Computed values

Compound  Symmetry  Case  Method  Remark  Result  observed
CuPtBa  P6̄m2, hexagonal  Ni_Pt, site fraction 1/8  DFT (r2SCAN)  -  unit-cell parameter a 4.339 angstrom; c-axis length 4.505 angstrom; ⟨d⟩ from the doped site to its 3 NNs 2.420 angstrom; relative change in volume per atom -0.746 %  -
Co3Cu4  R-3m  Ni substituting for Co (site 2 of 2), 16.7% Ni  DFT (r2SCAN)  -  unit-cell parameter a 2.480 angstrom; c-axis length 44.16 angstrom; ⟨d⟩ from the doped site to its 12 NNs 2.490 angstrom; relative change in volume per atom -0.568 %  -
Heusler InAu₂Dy  -  Lu_Dy, site fraction 1/8  DFT-PBEsol  -  unit-cell parameter a 6.888 angstrom; ⟨d⟩ from the doped site to its 8 NNs 2.917 angstrom; relative change in volume per atom -0.361 %  -
GaCu₄P₁₀  R3m, rhombohedral  -  DFT (r2SCAN)  -  unit-cell parameter a 7.058 angstrom; c-axis length 17.56 angstrom  -
CuSr₂PAs  Cmc2₁, orthorhombic  -  DFT (r2SCAN)  -  unit-cell parameter a 4.048 angstrom; b-axis lattice constant 16.97 angstrom; c-axis length 7.687 angstrom; theoretical density 4.336 g cm⁻³; average distance from each atom to its closest neighbor 2.612 angstrom; mean bond length at the Cu site for 3-fold coordination 2.312 angstrom  -
Mg3ZnSi2O8  R-3m  -  DFT (r2SCAN)  -  unit-cell parameter a 5.736 angstrom; c-axis length 13.90 angstrom  -
Al₅NiMo₂  P4/mmm, tetragonal  Mn_Mo (next to 12 Al), site fraction 1/8  DFT (r2SCAN)  doubtful: the cells may be in different spin or electronic states, so their differences needn't come from the stated change  unit-cell parameter a 3.758 angstrom; c-axis length 8.112 angstrom; ⟨d⟩ from the doped site to its 12 NNs 2.779 angstrom; relative change in volume per atom -0.069 %  -
AgAlTe2  I-42d  Hg substituting for Ag, 1 in 8  DFT (r2SCAN)  -  unit-cell parameter a 6.466 angstrom; c-axis length 11.96 angstrom; ⟨d⟩ from the doped site to its 4 NNs 2.958 angstrom; relative change in volume per atom 1.593 %  -
monoclinic EuPO₄  -  -  DFT-PBEsol  -  unit-cell parameter a 6.341 angstrom; b-axis lattice constant 6.895 angstrom; c-axis length 8.023 angstrom  b = 6.862 Å (diffraction, on the paper's own axes)
Ru2NiB2  P4/mbm  Pt substituting for Ni, 1 in 8  DFT (r2SCAN)  -  unit-cell parameter a 5.384 angstrom; c-axis length 3.377 angstrom; ⟨d⟩ from the doped site to its 4 NNs 2.229 angstrom; relative change in volume per atom 1.646 %  -
AlScN₂  P4mm, tetragonal  Ca_Sc (site 1 of 3), site fraction 1/12  DFT (r2SCAN)  -  unit-cell parameter a 3.079 angstrom; c-axis length 12.78 angstrom; ⟨d⟩ from the doped site to its 6 NNs 2.243 angstrom; relative change in volume per atom 1.163 %  -
AgZr₂Se₄  I4₁/amd, tetragonal  Li_Ag, site fraction 1/4  DFT (r2SCAN)  -  unit-cell parameter a 7.899 angstrom; c-axis length 11.20 angstrom; ⟨d⟩ from the doped site to its 4 NNs 2.513 angstrom; relative change in volume per atom -0.858 %  -
InCdCsP₂  C2/m, monoclinic  Si_P (3-fold site), site fraction 1/12  DFT (r2SCAN)  -  unit-cell parameter a 13.99 angstrom; b-axis lattice constant 4.352 angstrom; c-axis length 10.37 angstrom; ⟨d⟩ from the doped site to its 3 NNs 2.664 angstrom; relative change in volume per atom 0.650 %  -
Ir₃YB₂  P6/mmm, hexagonal  S_B, site fraction 1/12  DFT-PBEsol  -  unit-cell parameter a 5.409 angstrom; c-axis length 3.185 angstrom; ⟨d⟩ from the doped site to its 6 NNs 2.390 angstrom; relative change in volume per atom 1.733 %  -
CrThS₃  Pnma, orthorhombic  -  DFT-PBEsol  not the ground state  unit-cell parameter a 7.092 angstrom; b-axis lattice constant 8.882 angstrom; c-axis length 5.837 angstrom; theoretical density 6.868 g cm⁻³; average distance from each atom to its closest neighbor 2.462 angstrom; shortest interatomic distance 2.328 angstrom  -
Cs2Sb2Al2O7  P-3m1  Ba substituting for Cs, 1 in 6  DFT (r2SCAN)  -  unit-cell parameter a 5.711 angstrom; c-axis length 8.588 angstrom; ⟨d⟩ from the doped site to its 19 NNs 3.442 angstrom; relative change in volume per atom -4.568 %  -
Cu₄Ag₅  P31m, trigonal  -  DFT (r2SCAN)  -  unit-cell parameter a 4.835 angstrom; c-axis length 6.607 angstrom; theoretical density 9.849 g cm⁻³; average distance from each atom to its closest neighbor 2.621 angstrom; shortest interatomic distance 2.565 angstrom  -
Bi₄Sn₂In₅  P2/m, monoclinic  -  DFT-PBEsol  -  unit-cell parameter a 8.345 angstrom; b-axis lattice constant 3.356 angstrom; c-axis length 10.97 angstrom  -
Ga₇InTeSe₇  P3m1, trigonal  Sb_Se (site 3 of 7), site fraction 1/21  r²SCAN+D3(BJ)  -  unit-cell parameter a 3.856 angstrom; c-axis length 32.20 angstrom; ⟨d⟩ from the doped site to its 3 NNs 2.581 angstrom; relative change in volume per atom 0.376 %  -
Zr₄P₃S  R3̄m, rhombohedral  Ta_Zr (next to 6 P), site fraction 1/16  DFT (r2SCAN)  doubtful: the cells may differ in a second way, such as a distortion that only some of them made, so their differences needn't come from the stated change  unit-cell parameter a 3.725 angstrom; c-axis length 36.78 angstrom; relative change in volume per atom -0.737 %  -
CoIr₇  Fm3̄m, cubic  -  DFT (r2SCAN)  -  unit-cell parameter a 7.642 angstrom  -
GaNi₁₄Cr  P4/mmm, tetragonal  -  DFT (r2SCAN)  -  unit-cell parameter a 4.958 angstrom; c-axis length 7.031 angstrom  -
Fr₂PoCl₄Br₂  I4/mmm, tetragonal  -  hybrid DFT (HSE06)  -  unit-cell parameter a 7.909 angstrom; c-axis length 10.95 angstrom; theoretical density 4.641 g cm⁻³; average distance from each atom to its closest neighbor 2.929 angstrom; shortest interatomic distance 2.602 angstrom  -
Rb2SiS3  C2/m  K substituting for Rb (5-fold site), 1 in 12  DFT (r2SCAN)  -  unit-cell parameter a 13.31 angstrom; b-axis lattice constant 6.879 angstrom; c-axis length 9.577 angstrom; ⟨d⟩ from the doped site to its 5 NNs 3.367 angstrom; relative change in volume per atom -0.624 %  -
W₃La₂O₁₂  C2/c, monoclinic  -  hybrid DFT (HSE06)  -  unit-cell parameter a 7.936 angstrom; b-axis lattice constant 11.90 angstrom; c-axis length 11.72 angstrom; conventional-cell β 109.5 °  a = 7.871, b = 11.828, c = 11.643 Å (powder XRD, on the paper's own axes)
GaAgLa₆  I4/mmm, tetragonal  -  DFT (r2SCAN)  -  unit-cell parameter a 5.477 angstrom; c-axis length 16.93 angstrom; theoretical density 6.613 g cm⁻³; average distance from each atom to its closest neighbor 3.333 angstrom; shortest interatomic distance 3.263 angstrom  -
Ag₃AsO₄  P4̄3n, cubic  Ni_As, site fraction 1/4  DFT (r2SCAN)  -  unit-cell parameter a 6.092 angstrom; ⟨d⟩ from the doped site to its 4 NNs 1.836 angstrom; relative change in volume per atom -2.309 %  -
RbSO₂H  C2/m, monoclinic  Se_O (site 2 of 3), site fraction 1/16  DFT (r2SCAN)  -  unit-cell parameter a 10.45 angstrom; b-axis lattice constant 6.139 angstrom; c-axis length 12.31 angstrom; average nearest-neighbor distance at the doped site 2.132 angstrom; relative change in volume per atom 7.932 %  -
Al₃In₂P₂As₃  Imm2, orthorhombic  -  DFT (r2SCAN)  -  unit-cell parameter a 4.064 angstrom; b-axis lattice constant 4.075 angstrom; c-axis length 28.88 angstrom  -
In₃YN₄  Pm3̄m, cubic  C_N (next to 6 In), 6.25% C-doped  DFT (r2SCAN)  -  unit-cell parameter a 4.742 angstrom; ⟨d⟩ from the doped site to its 6 NNs 2.371 angstrom; relative change in volume per atom 0.608 %  -
BaGaGe  P63/mmc  Si substituting for Ge, 25% Si  DFT (r2SCAN)  -  unit-cell parameter a 4.303 angstrom; c-axis length 20.63 angstrom; ⟨d⟩ from the doped site to its 3 NNs 2.485 angstrom; relative change in volume per atom -1.124 %  -
Al₂Zn₃Ag₂  C2/m, monoclinic  -  DFT (r2SCAN)  -  unit-cell parameter a 8.633 angstrom; b-axis lattice constant 3.875 angstrom; c-axis length 6.568 angstrom  -